Computed values

ZrTa2ReOs2 [No. 123] was studied in r2SCAN, where its formation energy equals -0.48 eV/atom.
Within HSE06, TlCuS [No. 62] is found to have a calculated energy gap of 0.68 eV.
In experiments on RbPO3 (P21/c), the formation enthalpy is -1237 kJ/mol (298.15 K, National Bureau of Standards evaluation of decomposition pressures). RbPO3 [No. 4] was studied in PBE, where its formation energy equals -2.24 eV/atom.
Ge3O4F4 [No. 4] was studied in r2SCAN+rVV10, where its incompressibility equals 47 GPa.
Within PBE, Lu3HgN [No. 221] is found to have a cell volume per atom of 20.4 Å³ per atom.
Within PBE, VOsIrZn [No. 216] is found to have an incompressibility of 259 GPa.
Ti3MoAl2(110) [No. 139] was studied in r2SCAN, where its surface energy σ equals 2.37 J m-2.
NdSn4As5 [R-3m] was studied in r2SCAN (remark: 4f moments left out), where its magnetic moment per atom equals 0.00 μB/atom.
As measured, VO(AsO4) (P21/c) has a volume of 11.92 Å³/atom (298 K, diffraction). Within PBE, VO(AsO4) [No. 85] is found to have a cell volume per atom of 14.8 Å³ per atom.
Within PBE, Rb2ZrSe3 [No. 63] is found to have a magnetic moment per atom of 0.00 μB/atom.
Experiment gives LuVO3 (Pnma) an ordered moment of 1.2 μB (single crystal, for V, single-crystal neutron diffraction and spherical neutron polarimetry). Within r2SCAN, LuVO3 [Pnma] is found to have a maximum atomic magnetic moment μ_max of 1.50 μ_B, a μ_0M_s of 0.43 T and an energy by which FM order is favored over the best competing order of 8 meV per magnetic atom.
Within r2SCAN+U, FeB2O3F2 [No. 8] is found to have a calculated lowest direct bandgap of 3.53 eV.
Rb2SiH6 [No. 225] was studied in r2SCAN+rVV10, where its formation energy equals -0.28 eV/atom.
LuCuGeSe4 [No. 74] was studied in r2SCAN+rVV10, where its shear elastic modulus equals 21.3 GPa and its Young's modulus equals 57.8 GPa.
EuHfP2 [R-3m] was studied in r2SCAN, where its magnetic moment per atom equals 0.00 μB/atom.
Within PBE0, Ba2Zr3F16 [P-1] is found to have a formation energy of -4.00 eV/atom.
SrGe(BO3)2 [No. 14] was studied in r2SCAN, where its formation energy equals -2.54 eV/atom.
Within r2SCAN, PbPtTe [Pca21] is found to have a theoretical density of 11.88 g/cc, an energy above the lowest-energy combination of other phases of 6 meV/atom, a cohesive energy per atom of 4.01 eV/atom and a Fermi-level density of states of 0.17 per eV per atom.
Measurements on Mn3O4 (spinel) find a formation enthalpy of -1388 kJ/mol, or -2.055 eV/atom. Mn3O4 [No. 65] was studied in r2SCAN+U, where its formation energy equals -1.94 eV/atom.
Measurements on HgF2 (Fm-3m) find a formation enthalpy of -405 kJ/mol (298 K). HgF2 [No. 119] was studied in r2SCAN, where its formation energy equals -1.44 eV/atom.
Within r2SCAN+rVV10, CsNaVSe3 [No. 63] is found to have a theoretical density of 4.23 g/cc, an energy above the lowest-energy combination of other phases of 27 meV/atom and a cohesive energy per atom of 3.67 eV/atom.
La2O2Se [No. 164] was studied in HSE06, where its calculated energy gap equals 3.39 eV.
Within PBE, RbGd2F7 [P-421m] is found to have a maximum atomic magnetic moment μ_max of 6.80 μ_B, a μ_0M_s of 0.00 T and an energy by which FM order is favored over the best competing order of -1 meV per magnetic atom.
Within the learned potential PET-OMATPES, at its own relaxed structure and not DFT's, K3Ni8P8 [No. 12] is found to have a volume of the structure optimised with an ML potential alone of 19.83 Å³ per atom, an energy of formation from structural optimisation using only a machine-learning force field of -0.529 eV/atom and an energy above the hull after geometry optimization with a machine-learning force field alone of 46 meV/atom.
Na2ReBr6 [P42/mnm] was studied in r2SCAN+rVV10, where its formation energy equals -0.99 eV/atom.
Within HSE06, AgIn2Te3I [No. 8] is found to have a calculated energy gap of 1.27 eV.
Within r2SCAN+rVV10, Rb5NaSe3 [No. 44] is found to have a cell volume per atom of 39.7 Å³ per atom.
When FeBr2 (P-3m1) is measured, the formation enthalpy is -248.95 kJ/mol (298.15 K). FeBr2 [No. 12] was studied in r2SCAN+U, where its formation energy equals -0.84 eV/atom.
Within HSEsol, CsAlI4 [No. 88] is found to have a calculated lowest direct bandgap of 4.20 eV, a calculated band gap with SOC of 4.02 eV, a theoretical density of 3.87 g/cc and an energy above the lowest-energy combination of other phases of 36 meV/atom.
Within r2SCAN, BaP2N4 [No. 46] is found to have an ε_elec from r2SCAN of 4.27.
Within PBE, TbCoBeSi [No. 63] (remark: 4f moments left out) is found to have a magnetic moment per atom of 0.00 μB/atom.
LaCuSe2 [No. 14] was studied in HSE06, where its calculated lowest direct bandgap equals 1.72 eV.